{"compound": "Cs2KRuC6N6", "space_group": "Fm-3m", "method": "GGA-PBEsol", "net magnetic moment [μB per atom]": 0.06}
{"compound": "Ga₄AlBN₆", "space_group": "P3m1, trigonal", "method": "HSE06", "mean electron effective mass [electron masses]": 0.26}
{"compound": "Ca₃Ga₃Si₂SbO₁₄", "space_group": "P321, trigonal", "system": "+3% isotropic strain within the (0001) plane", "method": "GGA-PBEsol", "remark": "doubtful", "hole mass (harmonic mean over directions) [m_e]": 3.179}
{"compound": "delafossite InAgO₂", "system": "strained +1.12% in shear between [11̄00] and [112̄0]", "method": "HSE12s", "calculated band gap [eV]": 1.85, "experiment": "unstrained InAgO2 (R-3m): band gap 2.0 eV"}
{"compound": "Cs2Rb2Mg4Sb3As", "space_group": "I4mm", "system": "on the lattice of Cs2K2Mg4Sb3As", "method": "MVS", "mean electron effective mass [electron masses]": 0.34}
{"compound": "Ir₇Al₃", "space_group": "C2/m, monoclinic", "method": "LDA", "remark": "doubtful: it includes the strain energy of another functional's geometry", "formation energy [eV per atom]": -0.49}
{"compound": "1T-tantalum disulphide", "space_group": "P3̄m1, trigonal", "system": "-0.75% axial strain in the [112̄0] direction", "method": "r2SCAN+D3(BJ)", "density of states within about 0.2 eV of the Fermi level [states/eV per atom]": 0.497, "mean Fermi velocity [10⁵ m/s]": 5.345, "energy relative to the unstrained cell [meV/atom]": 0.570, "uniaxial stress, positive in tension [GPa]": -1.253}
{"compound": "C₂H₆N₁₀O₂", "space_group": "P1̄, triclinic", "system": "-2% isotropic strain within the (001) plane", "method": "r2SCAN+D3(BJ)", "remark": "doubtful", "hole mass (harmonic mean over directions) [m_e]": 3.868}
{"compound": "In4GaAlN6", "space_group": "P3", "system": "+4.5% shear strain between [11-20] and [1-100]", "method": "HSE06@PBE", "calculated band gap [eV]": 1.31}
{"compound": "NbCoNiAl", "space_group": "P42/mmc", "method": "PBEsol+DMFT", "largest lasting moment of a d shell in the paramagnet [μB]": 0.513, "largest instantaneous moment of a d shell [μB]": 1.717, "mass enhancement of the quasiparticles": 1.689}
{"compound": "Pb2SnS3", "space_group": "Pmmn", "method": "HISS", "volume [Å³ per atom]": 26.8}
{"compound": "Pt₂IrNiSi₄", "space_group": "Pm, monoclinic", "method": "r²SCAN", "calculated band gap [eV]": 0.00}
{"compound": "Nb2Pd4InGa", "space_group": "Pmmm", "method": "r2SCAN+SOC", "density of states within about 0.2 eV of the Fermi level [states/eV per atom]": 0.610}
{"compound": "LiSe₂", "space_group": "Pa3̄, cubic", "method": "r2SCAN-L", "calculated band gap [eV]": 0.00}
{"compound": "TaNb₂MoS₈", "space_group": "P6̄m2, hexagonal", "method": "HSE06+D3(BJ)", "calculated band gap [eV]": 0.00}
{"compound": "CuAlS₂ (copper aluminium disulphide)", "space_group": "Fdd2, orthorhombic", "method": "r²SCAN", "onset of strong absorption (10 per μm) [eV]": 3.422, "reflectance at 589 nm [%]": 20.70, "refractive index at 589 nm": 2.669, "extinction coefficient at 589 nm": 0.000, "refractive index at 193 nm": 2.738, "experiment": "CuAlS2 (chalcopyrite, I-42d): refractive index 2.4"}
{"compound": "NaTbO₂", "space_group": "Imma, orthorhombic", "method": "TASK", "net magnetic moment [μB per atom]": 1.50}
{"compound": "WPtGe", "space_group": "Pnma, orthorhombic", "method": "r²SCAN", "remark": "doubtful: the cell's symmetry or starting geometry may have kept it from a lower structure", "density of states within about 0.4 eV of the Fermi level [states/eV per atom]": 0.568, "shear modulus (Hill average) [GPa]": 69.27, "Young's modulus (Hill average) [GPa]": 189.8}
{"compound": "CdZn₄S₂Se₃", "space_group": "Imm2, orthorhombic", "method": "DD-RSH-CAM", "calculated band gap [eV]": 2.91}
{"compound": "WRu₂Zn", "space_group": "Fm3̄m, cubic", "method": "HSE06", "Poisson's ratio (Hill average)": 0.289, "longitudinal speed of sound in a polycrystal [km/s]": 5.968, "transverse speed of sound in a polycrystal [km/s]": 3.250, "elastic Debye temperature [K]": 448.7}
{"compound": "Mg₃Al₂P₄", "space_group": "C2/c, monoclinic", "system": "at a pressure of 6 GPa", "method": "vdW-DF3-opt1", "hole mass (harmonic mean over directions) [m_e]": 0.450}
{"compound": "tetragonal palladium monosulfide", "system": "+1.2% axial strain in the [100] direction", "method": "HSE06", "calculated smallest direct gap [eV]": 1.081, "energy relative to the unstrained cell [meV/atom]": 0.842, "uniaxial stress, positive in tension [GPa]": 1.379, "experiment": "unstrained PdS (P42/m): optical gap 1.6 eV (at an unstated temperature)"}
{"compound": "PrBr₃ (praseodymium tribromide)", "space_group": "Cmcm, orthorhombic", "method": "r2SCAN+D3(BJ)", "volume [Å³ per atom]": 29.9, "experiment": "PrBr3 (P63/m): volume 29.59 Å³/atom (diffraction)"}
{"compound": "Ni3PtAg5", "space_group": "Imm2", "system": "no spin", "method": "optB86b-vdW", "remark": "doubtful: it includes the strain energy of another functional's geometry", "energy relative to the ferromagnetic start [meV per Ni atom]": 3.42}